DFT results

Compound; Space group; Case; Method; Calculated band-gap energy [eV]; measured
Sn4S5; I4/m; -; r2SCAN+rVV10; 0.0; -
InNb16V15O80; Cm; -; HSE06; 0.0; -
CdSe2O5; C2/c; -; HSE06; 4.6; -
BaTe2; I4/mcm; -; r2SCAN+rVV10; 0.7; -
α-SrTa2O6; -; start: r²SCAN; GW (G0W0 from r2SCAN); 5.3; band gap = 4.4 eV (powder, diffuse-reflection absorption spectroscopy)
BaAg5In; I-4m2; -; r2SCAN; 0.0; -
Cs3As2Cl9; Pnma; -; HSE06; 3.2; -
triclinic CaGe2O5; -; -; G0W0 with spin-orbit coupling; 5.5; -